SSe2TeZn4 (space group P3m1) by AM05 -> harmonic average of the effective mass of holes over crystal directions 0.299 m_0
anatase O2Ti (space group I4_1/amd), (001) biaxial strain, ε = +2% by DFT (PBEsol) (remark: without LO-TO splitting) -> ω_max(Γ) 575 cm-1 [experiment: unstrained O2Ti (anatase, I41/amd): highest zone-centre phonon 639 cm⁻¹ (powder, Raman)]
N2TiV (space group Pmm2) by DFT (PBEsol) -> ΔE_f -1.5 eV/atom
HfO6Sr2Ti (space group Pmm2) by DFT (PBE) (remark: without LO-TO splitting) -> ω_max(Γ) 750 cm-1
rock salt PY by TPSS -> N(E) within ~0.2 eV of E_F 0.102 states/eV per atom
PTa (space group P6_3/mmc), under 5 GPa by MACE-MPA-0 (machine-learned potential) (remark: without LO-TO splitting) -> ω_max(Γ) 401 cm-1 [experiment: PTa (non-centrosymmetric body-centred tetragonal (NbAs type), I41md) at ambient pressure: highest zone-centre phonon 410.9 cm⁻¹ (single crystal, 300 K, polarized micro-Raman)]
Mo4Se7Te (space group Pm), +4.5% biaxial strain in the (001) plane by GFN1-xTB (tight binding) (remark: doubtful: it relaxed to a cell whose proportions differ from the given one's by over 8%) -> electron effective mass m* 0.95 m_0
As5Ga3In2 (space group R3m), in the In2Ga3P5 lattice by DFT (PBEsol) -> average distance from each atom to its closest neighbor 2.407 Å, mean distance between the arsenic site and the 4 closest atoms 2.436 Å
Cd2SSe (space group P3m1) by DFT (PBE) -> atomic volume 28 Å³ per atom
Ge3Sn (space group P3m1) by DFT (PBEsol) (remark: without LO-TO splitting) -> ω_max(Γ) 266 cm-1
O6PbSr2Zr (space group P4/mmm) by DFT (PBEsol) -> electron effective mass m* 0.31 m_0
Al2As5Ga4P (space group P3m1) by MACE-MPA-0 (machine-learned potential) -> bulk modulus 76 GPa
S3Se4TeW4 (space group P3m1), under 2 GPa by HSE06@PBE -> calculated E_gap 1.0 eV
CoCu (space group R-3m), at 10 GPa by DFT (PBEsol) -> N(E) within ~0.2 eV of E_F 0.974 states/eV per atom, average Fermi velocity 3.421 10⁵ m/s, spin polarization around the Fermi energy -63.65 %, largest atomic spin magnetic moment 1.488 Bohr magnetons, H − H(Cmmm) -62.00 meV atom⁻¹
Pt2Rh (space group P-3m1) by DFT (LDA) -> N(E) within ~0.2 eV of E_F 1.798 states/eV per atom, average Fermi velocity 3.747 10⁵ m/s
2H-GeSi, uniaxial strain ε = +1.2% along [11-20] by revPBE -> calculated E_gap 0.3 eV [experiment: Si0.5Ge0.5 (alloy, amorphous): optical gap 1.45 eV (film, hydrogenated a-Si,Ge:H, about 50 at.% Ge, glow discharge, Tauc plot)]